Simulation summary

Within DFT (PBE), Cs2HgO2 (#139) is found to have a crystal density of 5.489 g/cm^3, a mean nearest-neighbour distance of 2.366 Å, a unit cell dimension a of 4.542 Å, a unit-cell parameter c of 14.62 Å and an average Cs-site bond length (5 nearest neighbors) of 3.171 Å. Measurements on it find a = 4.35, c = 14.51 Å (diffraction). YAl3N4 (#12) was studied in DFT (PBEsol), where its crystal density equals 3.964 g/cm^3, its mean nearest-neighbour distance equals 1.919 Å, its unit cell dimension a equals 11.12 Å, its cell length b equals 3.368 Å, its unit-cell parameter c equals 11.01 Å and its lattice angle β of the conventional cell equals 113.5 °. Within DFT (PBEsol), CoCu2Al6 (#164) is found to have a crystal density of 4.151 g/cm^3, a mean nearest-neighbour distance of 2.428 Å, a unit cell dimension a of 4.008 Å, a unit-cell parameter c of 10.01 Å and an average Co-site bond length (8 nearest neighbors) of 2.426 Å. Bi2WO6 (#64) was studied in DFT (PBEsol), where its crystal density equals 9.603 g/cm^3, its mean nearest-neighbour distance equals 2.052 Å, its unit cell dimension a equals 5.369 Å, its cell length b equals 16.66 Å, its unit-cell parameter c equals 5.396 Å and its average W-site bond length (6 nearest neighbors) equals 1.916 Å. As measured, Bi2WO6 (Pca21) has a density of 9.5 g/cm³. LaTiAl2O6 (#44) was studied in r2SCAN meta-GGA, where its crystal density equals 5.489 g/cm^3, its mean nearest-neighbour distance equals 1.944 Å, its unit cell dimension a equals 5.354 Å, its cell length b equals 7.359 Å, its unit-cell parameter c equals 5.171 Å and its average Ti-site bond length (5 nearest neighbors) equals 2.114 Å. RbScOSe (Pmm2) was studied in DFT (PBEsol), where its crystal density equals 3.579 g/cm^3, its mean nearest-neighbour distance equals 2.339 Å, its unit cell dimension a equals 3.551 Å, its cell length b equals 4.473 Å, its unit-cell parameter c equals 6.583 Å and its average Sc-site bond length (2 nearest neighbors) equals 2.001 Å. Li2BiNbO6 (R-3) was studied in DFT (PBEsol), where its crystal density equals 6.104 g/cm^3, its mean nearest-neighbour distance equals 1.970 Å, its unit cell dimension a equals 5.209 Å, its unit-cell parameter c equals 14.30 Å and its average Bi-site bond length (6 nearest neighbors) equals 2.106 Å. In2GaAlP4 (#160) was studied in r2SCAN meta-GGA, where its crystal density equals 4.074 g/cm^3, its mean nearest-neighbour distance equals 2.409 Å, its unit cell dimension a equals 4.014 Å, its unit-cell parameter c equals 39.46 Å and its average P-site bond length (4 nearest neighbors) equals 2.462 Å.